Task: estimate the vdW-DF3-opt2 result for ZrSeS2 (space group P21/m).
Answer: net magnetic moment μ 0.00 μ_B/atom

Q: What does r2SCAN give for Ba₂Ag₅Al₅ (space group Amm2, orthorhombic)?
A: The incompressibility is 62 GPa.

Task: estimate the r2SCAN+rVV10 result for the (201) surface of Tl3PbBi (space group C2/m).
Answer: surface energy σ 0.45 J/m2

Task: estimate the G0W0 with the Wannier-Mott model (from r2SCAN) result for Cd3TeS2 (space group Fdd2) (remark: with the binding by the Wannier-Mott model).
Answer: calculated optical bandgap at the G0W0/BSE level 1.88 eV and energy of the lowest-lying direct excitonic state at the G₀W₀+BSE level 1.88 eV

Task: estimate the G0W0@r2SCAN (with r2SCAN's spin-orbit coupling added) result for CdAlSbS (space group Cc, monoclinic).
Answer: smallest direct bandgap in single-shot GW (G₀W₀) with spin–orbit effects 1.88 eV and calculated G0W0+SOC direct–fundamental gap difference 0.09 eV

Q: What does r2SCAN give for the Ti₅GaSb₂(110) surface (space group I4/mcm, tetragonal)?
A: The surface energy σ is 1.52 J/m2.

Q: What does the study of a defect (r2SCAN+rVV10, against HSE06's band edges) give for As substituting for Se in Re₃Se₄Cl (space group P1̄, triclinic)?
A: The defect formation energy at mid-gap under the most favorable growth conditions is 0.30 eV.

Q: What does r2SCAN give for orthorhombic BeSiN2 (space group Pna21)?
A: The electron polaron level depth (E_CBM − ε_pol) is 2.22 eV, the energy gain on self-trapping of an excess electron is 0.22 eV and the electron self-trapping energy at a metal or metalloid site is 0.00 eV.

Task: estimate the r2SCAN result for Li₈BiMg₄₈Sc₇O₆₄ (space group I4/mmm, tetragonal).
Answer: volume per atom 9.5 A^3/atom

Task: estimate the RPBE result for CaCuAs₂ (space group Pnma, orthorhombic).
Answer: ΔE_OH* (RPBE) -0.87 eV, ΔE_OOH* (RPBE) 2.30 eV and difference in adsorption energies ΔΔE_ads(OH − OOH) at the RPBE level -3.174 eV

Q: What does r2SCANh give for FeO (space group C2/c, monoclinic)?
A: The volume per atom is 10.0 A^3/atom.
As measured, FeO (R-3m) has a volume of 10.07 Å³/atom (8 K, diffraction).

Q: What does r2SCAN give for MgPd₂Al (space group P4/mmm, tetragonal)?
A: The calculated density is 7.31 g cm⁻³, the energy relative to competing phases is -7 meV atom⁻¹, the cohesive energy Ec is 4.21 eV/atom and the electronic density of states at the Fermi level N(EF) is 0.35 per eV per atom.

Q: What does the study of a defect (r2SCAN, against HSE06's band edges) give for Rh substituting for Ge in Be₂GeSiN₄ (space group I4̄, tetragonal)?
A: The defect formation energy at mid-gap under the most favorable growth conditions is 5.78 eV.

Task: estimate the r2SCAN result for the (110) surface of Pd5B (space group P21/c).
Answer: surface energy σ 1.59 J/m2

Q: What does HSE06 give for Li24Nb7SbO32 (space group R3m)?
A: The calculated band-gap energy is 5.67 eV.

Task: estimate the r2SCAN+rVV10 result for LiVP₂Se₆ (space group C2, monoclinic).
Answer: calculated density 4.33 g cm⁻³, energy relative to competing phases -22 meV atom⁻¹ and cohesive energy Ec 3.58 eV/atom

Q: What does the study of a defect (r2SCAN+rVV10, against HSE06's band edges) give for an interstitial H atom in Ag₂HfTe₃ (space group C2/m, monoclinic)?
A: The defect formation energy at mid-gap under the most favorable growth conditions is 1.51 eV.

Task: estimate the r2SCAN result for a neutral vacant O site in Ca₂MgMoO₆ (space group P2₁/c, monoclinic) (O-rich regime).
Answer: E_f 5.14 eV

Task: estimate the r2SCAN result for CsGeTaS₅ (space group P1̄, triclinic).
Answer: volume per atom 28.0 A^3/atom

Task: estimate the r2SCAN result for C14 HfAl2 (space group P63/mmc).
Answer: E_form -0.51 eV/atom

Task: estimate the HSE06 result for Ca₃Ga₃TaSi₂O₁₄ (space group P321, trigonal).
Answer: calculated band-gap energy 5.86 eV

Q: What does PBEsol give for YAl (space group Pm-3m) (elements: metals)?
A: The lowest antisite pair formation energy is 1.96 eV.

Q: What does r2SCAN give for the Ti3P-type La₃Ge(120) surface?
A: The electron work function is 2.88 eV.

Task: estimate the r2SCAN+rVV10 result for the Sc₅O₇(102̄) surface (space group C2/m, monoclinic).
Answer: electron work function 2.74 eV